compound; symmetry; system; theory; remark; calculated smallest direct gap [eV]; experiment
LiAuCl2; I-42d; -; PBEsol+D3(BJ); -; 0.981; -
tetradymite (Bi2Te2S); -; sheared by +1.12% between the [1-100] and [0001] axes; GW (G0W0@HSE06); -; 0.768; unstrained Bi2Te2S (R-3m): band gap = 0.22 eV (polycrystal, from the Seebeck coefficient against temperature)
LaTeF; P63/mmc; -; HSE; -; 1.657; -
HfPt2S6; C2/m; -; rVV10; -; 1.134; -
CsMg3ZnPAs2; Pmm2; -; HSE; -; 1.790; -
rutile germanium(IV) oxide; -; -; DFT-LDA; -; 1.776; band gap = 4.68 eV (rutile)
Ga3BP4; P-4m2; -; DFT-LDA; -; 0.483; -
AgTlTe; Pnma; -0.8% (001) biaxial strain; PBE0; -; 1.746; -
Ca4NAsTe; Cmcm; -; r²SCAN+rVV10; -; 1.332; -
TaRu2In; Fm-3m; -; HSE; doubtful; 0.465; -
ScInSb2S6; R3m; under biaxial strain of +3% in the (0001) plane, other dimensions fixed; r²SCAN+rVV10; -; 0.947; -
ordered AlSb0.6As0.4; Cm; under biaxial strain of +2.25% in the (001) plane, other dimensions fixed; MS2; -; 1.711; -
PbMg4SeTe4; I4/mmm; P = 2 GPa; r²SCAN; -; 1.295; -
wurtzite aluminium nitride; -; uniaxial strain ε = -1% along [0001]; HSE; -; 5.615; unstrained AlN (2H, P63mc): band gap = 6.2 eV (direct)
Al2NP; Pmn21; -1.5% (001) biaxial strain; evGW0@r²SCAN; -; 1.613; -
K2Ag2SeTe; P-6m2; -; r²SCAN0; -; 1.685; -